With PET-OMAD-S (machine-learned potential), we obtain for rhombohedral MoRh (R-3m, #166) ((0001)-plane biaxial strain: +2%, cell clamped out of plane) a lowest ω_opt(Γ) (< 0 if imaginary) of 109.3 1/cm.
With PET-OMat-S (machine-learned potential), we obtain for trigonal CoCuIn3 (P3m1, #156) a lowest ω_opt(Γ) (< 0 if imaginary) of 93.37 1/cm.
Calculations on B20 RuSi (+3% biaxial strain parallel to (001)) with PET-MAD-S 1.6 (machine-learned potential) yield a lowest ω_opt(Γ) (< 0 if imaginary) of 126.6 1/cm.
Calculations on theta-TaN (-1% biaxial strain parallel to (0001)) with GGA-PBEsol yield a lowest ω_opt(Γ) (< 0 if imaginary) of 545.4 1/cm.
Calculations on orthorhombic ordered Hf0.8Ti0.2C (Immm, #71) with MACE-MPA-0 (machine-learned potential) yield a lowest ω_opt(Γ) (< 0 if imaginary) of 120.0 1/cm.
With Stillinger-Weber (force field), we obtain for trigonal ordered HgS0.75Se0.25 (P3m1, #156) a lowest ω_opt(Γ) (< 0 if imaginary) of 35.07 1/cm.
Calculations on tetragonal ordered LiCl0.2Br0.8 (I4/mmm, #139) with PBEsol+D3 yield a lowest ω_opt(Γ) (< 0 if imaginary) of 54.25 1/cm.
Calculations on CsPbCl2Br perovskite (P4/mmm, #123) (-2% [100] uniaxial strain) with GGA-PBE yield a lowest ω_opt(Γ) (< 0 if imaginary) of -32.73 1/cm.
Calculations on trigonal Al3PAsSb (P3m1, #156) with GGA-PBEsol yield a lowest ω_opt(Γ) (< 0 if imaginary) of 51.59 1/cm.
With PBE+D3(BJ), we obtain for trigonal BiPTe2 (P3m1, #156) a lowest ω_opt(Γ) (< 0 if imaginary) of 22.47 1/cm.
Calculations on NiAs-type BaO (-0.5% biaxial strain parallel to (0001)) with GGA-PBE yield a lowest ω_opt(Γ) (< 0 if imaginary) of 75.90 1/cm, a one-third of the trace of the high-frequency dielectric tensor of 4.505, a directionally averaged long-wavelength refractive index of 2.122 and a linear birefringence (e-ray index minus o-ray index) of 0.062. Measurements on unstrained BaO (Fm-3m) find an electronic permittivity of 3.83 and a refractive index of 1.98 (at 589 nm, made by fusion).
Calculations on monoclinic ordered Ga0.8Al0.2N (Cm, #8) with PET-OMat-S+D3(BJ) (machine-learned potential) yield a lowest ω_opt(Γ) (< 0 if imaginary) of 156.6 1/cm.